{"compound": "hafnium platinum selenide (Hf2PtSe6)", "space_group": "R-3, no. 148", "method": "HSE06+D3(BJ)", "volume [Å³/atom]": 22.7}
{"compound": "Mo3AsP2", "space_group": "P-6m2, no. 187", "method": "r2SCAN", "volume [Å³/atom]": 15.0}
{"compound": "Y3Au2Si", "space_group": "P4/mmm", "method": "PBEsol", "volume [Å³/atom]": 22.0}
{"compound": "GeBiTe2Se", "space_group": "C2, no. 5", "method": "r2SCAN+D3(BJ)", "volume [Å³/atom]": 32.3}
{"compound": "Ta2Ag", "space_group": "I4/mmm", "method": "LAK", "volume [Å³/atom]": 18.8}
{"compound": "MgCd3S4", "space_group": "P3m1", "method": "r2SCAN", "volume [Å³/atom]": 24.7}
{"compound": "Li2PbGeTeS2Se", "space_group": "Cm, no. 8", "method": "HSE06", "volume [Å³/atom]": 23.7}
{"compound": "cubic Laves phase TaCr2", "system": "+0.75% biaxial strain in the (111) plane", "experiment": "unstrained TaCr2 (P63/mmc): volume 14.11 Å³/atom (diffraction)", "method": "PET-OMat-S (machine-learned potential)", "volume [Å³/atom]": 14.0}
{"compound": "InGa2TeSSe", "space_group": "Cm", "method": "MACE-MPA-0+D3(BJ) (machine-learned potential)", "volume [Å³/atom]": 27.0}
{"compound": "SrCu2O3", "space_group": "Pmmn", "method": "PBEsol", "volume [Å³/atom]": 13.0}
{"compound": "yttrium indium bismuth oxide (Y2InBiO7)", "space_group": "Ama2, no. 40", "method": "r2SCAN", "volume [Å³/atom]": 13.5}
{"compound": "Rb3ClIBr", "space_group": "Imm2, no. 44", "method": "r2SCAN+D3(BJ)-ATM", "volume [Å³/atom]": 41.8}
{"compound": "ZrMoZn4", "space_group": "F-43m", "system": "+0.5% biaxial strain in the (111) plane", "method": "HSE06", "volume [Å³/atom]": 15.3}
{"compound": "Sr-Al-Au compound Sr2AlAu", "space_group": "Amm2, no. 38", "method": "r2SCAN+SOC", "volume [Å³/atom]": 31.5}
{"compound": "HfZrGe2As2", "space_group": "P4mm, no. 99", "method": "SevenNet-l3i5 (machine-learned potential)", "volume [Å³/atom]": 18.8}
{"compound": "WRuRhPt", "space_group": "Pmmm", "method": "PBEsol", "volume [Å³/atom]": 14.2}